Computed values

Sc₄In₄Te₃Se₅ [Cm] by DFT (r2SCAN) => volume 28.1 Å³/atom
Ni3Sn4 [P-1] by DFT (r2SCAN) => volume 17.7 Å³/atom [lab value: Ni3Sn4 (C2/m): volume = 17.86 Å³/atom (diffraction)]
SrCa5Sn10 [Amm2] by HISS => volume 29.2 Å³/atom
Cs₂K₂CdP₂ [R3̄m] by DFT (PBEsol) => volume 39.4 Å³/atom
Y₈InGa₃O₂ [Pm] by SevenNet-l3i5 (machine-learned potential) => volume 25.6 Å³/atom
rock-salt NaCl by DFT (r2SCAN) => volume 21.8 Å³/atom [lab value: volume = 22.42 Å³/atom (295 K, diffraction)]
MgZr₂ [C2/m] by DFT (r2SCAN) => volume 23.5 Å³/atom
Sr₂Si₂S₃O₃ [Fmmm] by DFT (r2SCAN) => volume 14.8 Å³/atom
Hg8SeS3Te4 [C2] by DFT (PBEsol) => volume 30.2 Å³/atom
Zn₂HfSiO₆ [R3] by hybrid DFT (HSE06) => volume 9.9 Å³/atom
Ba₂SrCaP₂O [Immm] by optB88-vdW => volume 27.3 Å³/atom
BaSrCu₂O₄ [P1̄] by DFT (PBEsol) => volume 15.1 Å³/atom